Calculated properties

* cubic KCaWNbO₆ in F-43m, at a pressure of 10 GPa: PET-OMAD-S (machine-learned potential) average volume per atom 11.8 A^3/atom
* rhombohedral Al₈P₄Sb₃As in R3m: PET-OMAD-S (machine-learned potential) average volume per atom 23.7 A^3/atom
* rhombohedral yttrium orthoferrite (YFeO₃) in R-3c: CHGNet 0.3.0 (machine-learned potential) average volume per atom 11.7 A^3/atom; vs measured: YFeO3 (Pnma): volume = 11.19 Å³/atom (diffraction)
* trigonal Pb₄SiC₃ in P3m1, at a pressure of 4 GPa: LDA average volume per atom 18.0 A^3/atom
* NbMo in Pm-3m: PET-MAD-S 1.6 (machine-learned potential) average volume per atom 16.9 A^3/atom
* orthorhombic V₃InGa₂ in Pbcm: PBE average volume per atom 15.6 A^3/atom
* rhombohedral RuNiSi₄ in R-3m: PBEsol average volume per atom 13.9 A^3/atom
* orthorhombic Ba₃HfZr₂O₉ in Cmmm: PBEsol average volume per atom 14.6 A^3/atom